Simulation summary

According to r2SCAN, NiPdIn2 in C2/m (on the lattice of NiAuIn2) has a density of states within about 0.4 eV of the Fermi level of 0.452 states/eV per atom.
According to PBEsol, NiAs-type CrSb in P63/mmc (spins alternating (10-10) planes) has a density of states within about 0.4 eV of the Fermi level of 0.708 states/eV per atom and a largest spin moment on one atom of 2.826 μB. When CrSb (P63/mmc) is measured, the ordered moment is 2.7 μB (for Cr, 298 K, neutron diffraction).
At the PBE level, manganese diboride in #191 shows a density of states within about 0.4 eV of the Fermi level of 0.255 states/eV per atom and a largest spin moment on one atom of 2.241 μB. In the lab, it shows an ordered moment of 2.6 μB (powder, for Mn, neutron diffraction).
According to PBEsol, ScTaSbP in #187 (+2.4% uniaxial deformation along [0001], cell otherwise fixed) has a density of states within about 0.4 eV of the Fermi level of 0.453 states/eV per atom, an energy relative to the unstrained cell of 6.138 meV/atom and a uniaxial stress, positive in tension of 4.007 GPa.
At the PBE level, Td-tungsten ditelluride (uniaxial strain ε = -2% along [010]) shows a density of states within about 0.4 eV of the Fermi level of 0.260 states/eV per atom.
At the SCAN level, WMoB4 in #187 shows a density of states within about 0.4 eV of the Fermi level of 0.268 states/eV per atom.
At the LDA level, WMo3Te8 in #6 (at p = 8 GPa) shows a density of states within about 0.4 eV of the Fermi level of 0.340 states/eV per atom.
According to r2SCAN, ReFe3Ge8 in #21 has a density of states within about 0.4 eV of the Fermi level of 0.353 states/eV per atom, a spin polarisation near the Fermi level of -12.16 % and a largest spin moment on one atom of 2.055 μB.